DFT results

Calculations on Cd4Sr3BaSb4Br4 (space group Pm) with HSE06 yield a theoretical Eg of 1.0 eV. Calculations on a Nb2ZrC3(010) slab (space group Immm) (film thickness 4.5 Å) with HSE12s+SOC yield a theoretical Eg of 0.0 eV. With r2SCAN+SOC, we obtain for a LaBaTe2(10-10) slab (space group R-3m) (film thickness 8.0 Å) a theoretical Eg of 0.0 eV. With HSEsol, we obtain for AlV2N (space group P6_3/mmc) a theoretical Eg of 0.0 eV. Calculations on an Ag2SrTe2(11-20) slab (space group P-3m1) (film thickness 6.9 Å) with HISS yield a theoretical Eg of 2.2 eV. With SOGGA, we obtain for a ScCaSe2(10-10) slab (space group R-3m) (film thickness 3.4 Å) a theoretical Eg of 0.0 eV. Calculations on SbAt3 (space group R-3) with HSE03 yield a theoretical Eg of 1.8 eV. With HSE06, we obtain for an Al3CuNb2(10-10) slab (space group P6_3/mmc) (film thickness 4.4 Å) a theoretical Eg of 0.0 eV. With r2SCAN, we obtain for Ca2SiGeO6 (space group Fm-3m) a theoretical Eg of 3.0 eV. Calculations on Fr4CuBr3 (space group Cmmm) with DD-r2SCANH yield a theoretical Eg of 3.6 eV. With HSE06, we obtain for a VMoC2(10-10) slab (space group P-3m1) (film thickness 9.9 Å) a theoretical Eg of 0.0 eV. Calculations on a BaH4O2Br2(001) slab (space group C2/c) (film thickness 11.4 Å) with HSE12s yield a theoretical Eg of 5.7 eV. With HSE06, we obtain for Cd2HfMg (space group P4/mmm) a theoretical Eg of 0.0 eV. With r2SCAN, we obtain for a Ti4HfC2N3(110) slab (space group I4mm) (film thickness 6.5 Å) a theoretical Eg of 0.0 eV. With r2SCAN+D3(BJ)-ATM, we obtain for ordered Hf0.2Zr0.8Se2 (space group C2/m) a theoretical Eg of 0.7 eV. Calculations on GaIn5P4Sb2 (space group Cm) with GW (G0W0 from r2SCAN) yield a theoretical Eg of 0.5 eV. With N12, we obtain for an AlZn2Mg2(100) slab (space group P4/mbm) (film thickness 6.6 Å) a theoretical Eg of 0.0 eV. With HSE06, we obtain for a MoTa3(010) slab (space group Immm) (film thickness 6.9 Å) a theoretical Eg of 0.0 eV. With HISS, we obtain for IrNiCuAg4 (space group Cm) a theoretical Eg of 0.0 eV. Calculations on an InSc2N3(010) slab (space group Pmmn) (film thickness 9.1 Å) with HSE06 yield a theoretical Eg of 2.2 eV. Calculations on a (110) film of Zr3Fe2Rh (about 9 Å thick ({110} on the underlying cubic axes), with Co for the outermost Fe) with PBEsol yield a theoretical Eg of 0.0 eV. Calculations on ordered Ta0.5Nb0.5N (space group Imm2) with HSE06 yield a theoretical Eg of 0.8 eV. Calculations on NaO3 (space group Imm2) with HISS yield a theoretical Eg of 0.0 eV. Calculations on the (110) surface of NbVFe2 (space group P4/mmm) (3.9 Å film) with r2SCAN (remark: doubtful) yield a theoretical Eg of 0.0 eV. With HSE06, we obtain for the (010) surface of Ag2Se (space group Pnma) (7.2 Å film) a theoretical Eg of 0.7 eV. Measurements on bulk Ag2Se (P212121) find a band gap of 0.15 eV. With HSE03+SOC, we obtain for the (110) surface of TaPt2 (space group I4/mmm) (11.9 Å film) a theoretical Eg of 0.0 eV. With LDA, we obtain for CoYSi (space group P4/nmm) a theoretical Eg of 0.0 eV. With optB88-vdW, we obtain for a (0001)-oriented film of Cu2IrMg4 (about 14 Å thick, orientation given in the ordered crystal's axes, with indium in place of the outermost magnesium) a theoretical Eg of 0.0 eV. With PBEsol+DMFT, we obtain for a Fe2MnGe(110) slab (space group Fm-3m) (film thickness 7.9 Å) a theoretical Eg of 0.0 eV. With HSE06, we obtain for Zr5C2N3 (space group I4/mmm) a theoretical Eg of 0.0 eV. Calculations on a sheet of HgTeSe2 (space group C2/m) (5 layers) with GW (G0W0 from r2SCAN) yield a theoretical Eg of 1.3 eV. With TASK, we obtain for GeBiTe3 (space group C2/m) a theoretical Eg of 0.0 eV.